Simulation summary

formula & space group & case & functional & remark & result & experiment \\
\hline
γ-GaSe & R3m & +2% biaxial strain in the (0001) plane & GW (G0W0@PBEsol) & - & theoretical direct band gap 1.327 eV & unstrained GaSe (R3m): band gap 2.0 eV \\
Al4NPAs2 & R3m & - & r2SCAN & - & ΔE$_{f}$ -0.59 eV atom⁻¹ & - \\
ScNbO$_{4}$ (scandium orthoniobate) & Cmmm & - & PBE & - & mean atomic volume 12.1 A^3/atom & - \\
NaGdCu$_{2}$F$_{8}$ & I422 & - & PBE+U & - & length of lattice vector a 5.523 Å; c lattice constant 10.45 Å & - \\
GaSn2 & Fm-3m & - & PBE & - & ΔE$_{f}$ 0.10 eV atom⁻¹ & - \\
SnWTe$_{4}$ & P2/m & - & PBEsol & - & density of states within about 0.2 eV of the Fermi energy 0.527 states/eV per atom & - \\
La$_{2}$InPbSi$_{2}$ & Imm2 & - & MACE-MPA-0 (machine-learned potential) & without LO-TO splitting & maximum zone-center phonon frequency (no LO-TO splitting) 293 cm^-1 & - \\
Mg2Sn2S3Se & Pm & - & PBEsol & - & conduction-band effective mass 0.30 m_e & - \\
fluorite zirconium(IV) oxide & - & - & HSE06@PBE & - & theoretical direct band gap 5.705 eV & ZrO2 (monoclinic, P21/c): smallest direct gap 5.3 eV (electron energy loss spectroscopy) \\
Cu$_{2}$InGaS$_{4}$ & I-4 & - & r2SCAN & - & mass per unit volume 4.594 g/cc; average nearest-neighbour interatomic distance 2.323 Å; length of lattice vector a 5.416 Å; c lattice constant 10.84 Å; S-site bond length averaged over the 4 nearest neighbours 2.348 Å & - \\
Na2H2OTe & Pm & -1% uniaxial strain along [010] & PBEsol & - & length of lattice vector a 4.559 Å; lattice parameter b 4.636 Å; c lattice constant 4.988 Å; mass per unit volume 3.018 g/cc; average nearest-neighbour interatomic distance 1.664 Å; shortest bond length from Na to its first coordination sphere 2.310 Å & - \\
wurtzite gallium mononitride & P6$_{3}$mc & - & HSE06 & - & theoretical band gap 3.23 eV & band gap 3.4 eV (wurtzite, optical) \\
Ga$_{2}$PAs & P3m1 & under biaxial strain of -1% in the (10-10) plane & PET-OMat-S (machine-learned potential) & without LO-TO splitting & maximum zone-center phonon frequency (no LO-TO splitting) 340 cm^-1 & - \\
Pb$_{2}$SnSe$_{3}$ & Cmcm & - & optB88-vdW & doubtful: it includes the strain energy of another functional's geometry & ΔE$_{f}$ -0.54 eV atom⁻¹ & - \\
PdPb$_{2}$Zn & Pmm2 & - & MACE-MPA-0 (machine-learned potential) & without LO-TO splitting & maximum zone-center phonon frequency (no LO-TO splitting) 164 cm^-1 & - \\
Rh5Ni3 & Cmm2 & - & PBE & - & ΔE$_{f}$ 0.04 eV atom⁻¹ & - \\